Computed values

With PET-MAD-S 1.6 (machine-learned potential), we obtain for Zr3NbMo2N6 (space group Cm) a volume of 11.5 Å³ per atom.
With DFT (PBE), we obtain for BaCdBiF (space group P4/nmm) (-1% uniaxial strain along [001]) a calculated band gap of 0.17 eV.
Calculations on GeMgSeTe (space group P4/mmm) with DFT (PBE) yield a formation energy of -0.56 eV per atom.
With DFT (PBEsol), we obtain for NiO (nickelous oxide) (space group R-3m) (-2% uniaxial strain along [11-20]) a largest spin moment on one atom of 1.258 μB, an energy relative to the unstrained cell of 1.965 meV/atom and a uniaxial stress, positive in tension of -3.517 GPa. Experiment gives unstrained NiO (rhombohedral, R-3m) an ordered moment of 2 μB (for Ni, neutron diffraction).
Calculations on CuScGaC2 (space group P-4m2) with DFT (PBEsol) yield a density of states within about 0.2 eV of the Fermi level of 0.815 states/eV per atom.
With LAK, we obtain for Sr2TiRuO6 (space group I4/m) (+0.8% biaxial strain in the (001) plane) a net magnetic moment of 0.20 μB per atom.
With DFT (PBEsol), we obtain for MoN (molybdenum mononitride) (space group P6_3/mmc) (-0.8% biaxial strain in the (0001) plane) a calculated band gap of 0.00 eV. Experimentally, unstrained MoN (P63mc) has a band gap of 0 eV (a metal, no gap).
With DFT (PBEsol), we obtain for LaAlO3 (lanthanum aluminium oxide) (space group P3m1) a volume of 13.0 Å³ per atom. When LaAlO3 (Pm-3m) is measured, the volume is 11.08 Å³/atom (diffraction).
Calculations on InS (indium(II) sulfide) (space group R3m) with PET-OMat-S+D3(BJ) (machine-learned potential) yield a volume of 26.2 Å³ per atom. In the lab, InS (Pnnm) shows a volume of 23.29 Å³/atom (diffraction).
With EAM (force field), we obtain for PtAg (space group P-6m2) (+1.5% uniaxial strain along [0001]) a volume of 15.6 Å³ per atom.
With DFT (PBEsol), we obtain for NbP2 (space group I4/mmm) (on the lattice of NbAs2) a bulk modulus of 65 GPa.
Calculations on β-lanthanum metal with DFT (PBE) yield a volume of 39.1 Å³ per atom. Experimentally, it has a volume of 37.13 Å³/atom (diffraction).
With WC, we obtain for NaLiS2 (space group P63/mmc) (+1.5% biaxial strain in the (0001) plane) a volume of 19.9 Å³ per atom.
With rVV10, we obtain for ScB3N4 (space group Amm2) (on the lattice of AlB3N4) a density of states within about 0.4 eV of the Fermi level of 0.130 states/eV per atom.
Calculations on NiAl2 (space group I4/mmm) (-0.5% biaxial strain in the (001) plane) with RPBE yield a volume of 13.5 Å³ per atom.
Calculations on CaMgOS (space group Cm) with MACE-MPA-0+D3(BJ) (machine-learned potential) yield a bulk modulus of 60 GPa.
Calculations on SnTe2 (tin ditelluride) (space group Fd-3m) (+1.5% biaxial strain in the (001) plane) with PET-MAD-S 1.6 (machine-learned potential) yield an energy relative to the unstrained cell of 1.502 meV/atom and a mean in-plane stress, positive in tension of 0.494 GPa.
Calculations on CdHgZn2S4 (space group P3m1) (+2% biaxial strain in the (10-10) plane) with DFT (PBEsol) yield a calculated band gap of 0.55 eV.
With DFT-LDA, we obtain for GaInBi2 (space group P3m1) (remark: doubtful) a density of states within about 0.2 eV of the Fermi level of 0.088 states/eV per atom.
Calculations on MoC (molybdenum monocarbide) (space group P6_3/mmc) with DFT (PBEsol) (remark: doubtful) yield a mean Fermi velocity of 3.593 10⁵ m/s.
Calculations on CoPtCu (space group P3m1) with r2SCAN meta-GGA yield a net magnetic moment of 0.73 μB per atom.
Calculations on Mg2Zn5O7 (space group R3m) (+0.5% biaxial strain in the (10-10) plane) with r2SCAN meta-GGA yield an energy relative to the unstrained cell of 0.331 meV/atom and a mean in-plane stress, positive in tension of 0.984 GPa.
With optB88-vdW, we obtain for HfGeSiN4 (space group Cm) a volume of 11.1 Å³ per atom.
With GFN1-xTB (tight binding), we obtain for IrNi3Si4 (space group Pm) (-0.75% biaxial strain in the (010) plane) (remark: doubtful: it relaxed to a cell whose proportions differ from the given one's by over 8%) an energy relative to the unstrained cell of 0.705 meV/atom and a mean in-plane stress, positive in tension of -1.022 GPa.